Computed values

r2SCAN predicts that IrZn8 [I4/mmm] has an average volume per atom of 13.8 Å3/atom.
PBEsol gives Ca2NH [Fd-3m] an average volume per atom of 15.5 Å3/atom. Experimentally, it has a volume of 16.28 Å³/atom (293 K, diffraction).
r2SCAN predicts that LaPtAuGa2 [P4/nmm] has an average volume per atom of 20.2 Å3/atom.
PBEsol predicts that PbCaTe2 [P4/mmm] has an average volume per atom of 32.4 Å3/atom.
Stillinger-Weber (force field) gives Cd2ZnS2Te [Cm] an average volume per atom of 25.7 Å3/atom.
PET-OMat-S (machine-learned potential) gives Cd3ZnTe3Se [Cm] an average volume per atom of 32.9 Å3/atom.
PET-OMAD-S (machine-learned potential) predicts that Pb2CdSSe2 [C2] has an average volume per atom of 25.4 Å3/atom.
r2SCAN gives Ti2NbSb [P4/mmm] an average volume per atom of 18.1 Å3/atom.
SevenNet-l3i5 (machine-learned potential) predicts that Ba2Ag2CoO2Se2 [I4/mmm] has an average volume per atom of 20.6 Å3/atom. Experiment gives it a volume of 19.85 Å³/atom (298 K, diffraction).
r2SCAN gives NiCu6 [P-1] an average volume per atom of 11.3 Å3/atom.
HSE06 predicts that K2SrPbGe2O7 [P3] has an average volume per atom of 18.4 Å3/atom.
r²SCAN+rVV10 gives Hf4Zr2CoBi2 [Amm2] an average volume per atom of 21.3 Å3/atom.
HSE06 gives Rb2CdCl2Br2 [I4/mmm] an average volume per atom of 34.1 Å3/atom.
r2SCAN gives BaPd2AsSb [Fmmm] an average volume per atom of 23.0 Å3/atom.
MACE-MPA-0 (machine-learned potential) predicts that Ag3Zn3Al2 [C2/m] has an average volume per atom of 16.6 Å3/atom.
PET-MAD-S 1.6 (machine-learned potential) gives Si2CGe [Cm] an average volume per atom of 16.0 Å3/atom.
r2SCAN predicts that MgPtPd4 [Cmmm] has an average volume per atom of 15.1 Å3/atom.
PBEsol predicts that strontium metatantalate (SrTa2O6) [P-31m] has an average volume per atom of 14.3 Å3/atom. Measurements on SrTa2O6 (Pnma) find a volume of 13.12 Å³/atom (diffraction).
r2SCAN predicts that TiPdZnAl [F-43m] has an average volume per atom of 14.8 Å3/atom.
r²SCAN+D3(BJ)-ATM gives dihafnium nitride (Hf2N) [Pnnm] an average volume per atom of 15.2 Å3/atom.
PBEsol gives Ca4Bi4O8IBrCl2 [Cm] an average volume per atom of 19.4 Å3/atom.
HSE06 gives SrCa3Al4O10 [P1] an average volume per atom of 11.6 Å3/atom.
HSE06 predicts that La4AlSbSe2 [P2/m] has an average volume per atom of 31.1 Å3/atom.
LDA gives Hf6PdSb [Pm-3] an average volume per atom of 19.4 Å3/atom.
PBEsol gives AuPd4Sn [Pm] an average volume per atom of 15.8 Å3/atom.
HSE06 gives Al5AsSe4 [Immm] an average volume per atom of 19.4 Å3/atom.
r2SCAN gives MoRu2Ni2 [Fmm2] an average volume per atom of 12.7 Å3/atom.
PBEsol predicts that Ga7Al3 [C2/m] has an average volume per atom of 17.1 Å3/atom.
MACE-MPA-0 (machine-learned potential) gives Sr2NiPt3Ge4 [P-4m2] an average volume per atom of 19.6 Å3/atom.
PET-OMat-S+D3(BJ) (machine-learned potential) gives AgIn2AsTe2 [I-4m2] an average volume per atom of 31.7 Å3/atom.
PET-OMat-S (machine-learned potential) gives Zr2Ag3 [P4/nmm] an average volume per atom of 19.7 Å3/atom.
r2SCAN predicts that Sc4Ag2CuAl [R-3m] has an average volume per atom of 19.2 Å3/atom.